DFT results

## ordered Si0.5Ge0.25Sn0.25 (space group Fmm2, orthorhombic), at 1 GPa
ωB97X results
calculated minimum direct band gap: 4.958 eV

## TiPt2S3Se3 (space group Cm, monoclinic), -2.25% biaxial strain in the (001) plane, other dimensions held
RS-DDH results
calculated minimum direct band gap: 0.815 eV

## AlBN2 (space group P3m1), +6.75% shear strain between [11-20] and [1-100]
r2SCAN results
calculated minimum direct band gap: 5.218 eV

## InHCl (space group I4/mmm, tetragonal)
LDA results
calculated minimum direct band gap: 2.568 eV

## CdInGaSe2Te2 (space group C2), at 4 GPa
HSE06 results
calculated minimum direct band gap: 1.906 eV

## delafossite copper gallium oxide, at 10 GPa
r2SCAN+D3(BJ)-ATM results
calculated minimum direct band gap: 2.508 eV
lab value: CuGaO2 (Pna21) at ambient pressure: band gap = 1.47 eV (powder, diffuse reflectance absorption edge)

## rutile-type calcium chloride
HSE06 results
calculated minimum direct band gap: 6.795 eV
lab value: CaCl2 (Pnnm): band gap = 10.5 eV (single crystal, XPS and quantum yield)

## strontium orthogermanate (space group P2_1/m, monoclinic), at 4 GPa
r2SCAN results
calculated minimum direct band gap: 4.662 eV

## Cu2GaScTe4 (space group I-4, tetragonal), on the lattice of Cu2GaAlTe4
WC results
calculated minimum direct band gap: 1.037 eV

## ordered Sc0.5Ga0.5N (space group P2/m, monoclinic), on the lattice of ScAlN2
HSE06 results
calculated minimum direct band gap: 2.446 eV

## AlGaSe5 (space group I-4, tetragonal)
HSE06 results
calculated minimum direct band gap: 2.467 eV

## Li2S (space group Pnma)
r2SCAN results
calculated minimum direct band gap: 4.767 eV

## ruthenium tetroxide (space group C2/c, monoclinic), at 3 GPa
LDA results
calculated minimum direct band gap: 2.274 eV

## Ba2SrPbSe4 (space group P2/m, monoclinic), +1.5% biaxial strain in the (001) plane
GW (G0W0@HSE06) results
calculated minimum direct band gap: 3.288 eV

## NaTaN2 (space group R-3m)
SCAN results
calculated minimum direct band gap: 2.155 eV

## La3LuO6 (space group P3m1, trigonal), at 5 GPa
LDA results
calculated minimum direct band gap: 3.805 eV